We ran PBE on HfZrTi2Si4 (Pm) (+1.2% biaxial strain in the (001) plane) and found that its calculated band gap is 0.0 eV. When an isolated sheet of InCl3 is calculated with LDA, the electron affinity is 4.8 eV. We ran PBEsol on Mg2GeO4 (Fd-3m) (-1% biaxial strain in the (110) plane) and found that its static dielectric constant is 8. We ran LDA on an isolated sheet of ScSnSbTe4 and found that its mean in-plane Young's modulus of the sheet is 82.34 N/m. We ran MACE-MPA-0 (machine-learned potential) on Sr2MnCoO6 (P4/mmm, #123) ((100) plane strained biaxially by -2.4%) and found that its energy relative to the unstrained cell is 7.420 meV/atom and its mean in-plane stress, positive in tension is -4.481 GPa. When GaAs (P6_3mc, #186) (at the lattice parameters of InAs) is calculated with PBEsol (remark: without LO-TO splitting), the highest zone-center phonon is 206 cm⁻¹. Experimentally, unstrained GaAs (F-43m) has a highest zone-centre phonon of 269.1 cm⁻¹ (polycrystal, 295 K, micro-Raman). When 1T-RhTe2 is calculated with vdW-DF (remark: doubtful: it relaxed to a cell whose proportions differ from the given one's by over 8%), the formation energy is -0.3 eV per atom. When YSi2TaO8 (I-4m2, #119) ([100] axis strained uniaxially by +2%) is calculated with PBE, the volume is 11 Å³ per atom.